First-principles data

1. anti-CdCl2-type Cs2O (space group R-3m), (11-20) surface, 10.3 Å film: HSE06@PBE ionization energy 3.31 eV
2. cubic AlSb(110), film 13.1 angstroms in thickness: DFT-PBE ionization energy 4.83 eV; vs experiment: ionisation energy = 5.22 eV ((110) face)
3. wurtzite GaN (space group P63mc), (10-10) surface, 5.6 Å film: DFT-PBE ionization energy 5.70 eV; vs experiment: GaN (P63mc): ionisation energy = 7.5 eV (p-type; sum of electron affinity and band gap)
4. CdI2-type HfS$_2$, 2D form, 2 monolayers: hybrid DFT (HSE06) ionization energy 6.89 eV
5. HfZrO4 (space group Pmmn), (010) surface, 5.4 Å film: DFT-PBE ionization energy 4.87 eV
6. tetragonal GeO$_2$(100), film 11.0 angstroms in thickness: RPBE ionization energy 8.27 eV
7. In6Se5S (space group Cm), sheet, 2 layers: r2SCAN+rVV10 (remark: doubtful) ionization energy 6.02 eV
8. tetragonal SnO, 2D form, 2 monolayers: vdW-DF-cx ionization energy 4.38 eV; vs experiment: SnO (P4/nmm): ionisation energy = 4.65 eV (film, p-type, measured in air, photoelectron spectroscopy in air)
9. Al$_3$BiAsSb(11-20) (space group No. 156), film 8.6 angstroms in thickness: DFT (LDA) ionization energy 4.97 eV
10. InGaSb2 (space group P3m1), (11-20) surface, 8.9 Å film: hybrid DFT (HSE06) ionization energy 5.11 eV
11. RbBa$_2$PCl$_2$(11-20) (space group No. 187), film 6.7 angstroms in thickness: DFT-PBEsol ionization energy 2.47 eV
12. SnGe$_2$SeTe$_2$(11-20) (space group No. 156), film 8.4 angstroms in thickness: PW91 ionization energy 4.84 eV
13. InGaSeTe (space group R3m), sheet, 2 layers: PBE+D3(BJ) (remark: doubtful) ionization energy 4.84 eV
14. GeS, neutral vacancy on the S sublattice in a sheet, simulation box of 32 atoms: DFT-PBE (remark: doubtful) ionization energy 4.78 eV
15. tetragonal HfO$_2$(100), film 7.0 angstroms in thickness: MS2 ionization energy 5.77 eV
16. Ga3AsSb2 (space group Imm2), (100) surface, 8.6 Å film: DFT (r2SCAN) ionization energy 4.90 eV
17. ordered In$_{0.5}$Ga$_{0.5}$P(11-20) (space group No. 156), film 10.0 angstroms in thickness: DFT-PBEsol ionization energy 5.30 eV
18. As2Se3, sheet: vdW-DF2 ionization energy 5.35 eV
19. LiGaS$_2$(11-20) (space group No. 160), film 9.0 angstroms in thickness: HSE06@PBE ionization energy 6.63 eV
20. MnPtSe4, sheet: DFT-PBE ionization energy 5.34 eV
21. Li$_2$TaNbO$_6$(010) (space group No. 38), film 6.6 angstroms in thickness: DFT-PBE ionization energy 7.61 eV
22. CrSBr (space group No. 59), 2D form, 1L: hybrid DFT (HSE06) ionization energy 7.01 eV
23. galena (PbS), (110) slab, film 16.7 angstroms in thickness: DFT-PBE ionization energy 4.31 eV; vs experiment: PbS (Fm-3m): ionisation energy = 5 eV (photoemission threshold)
24. ordered InP$_{0.5}$Sb$_{0.5}$(11-20) (space group No. 160), film 6.7 angstroms in thickness: DFT-PBE ionization energy 4.87 eV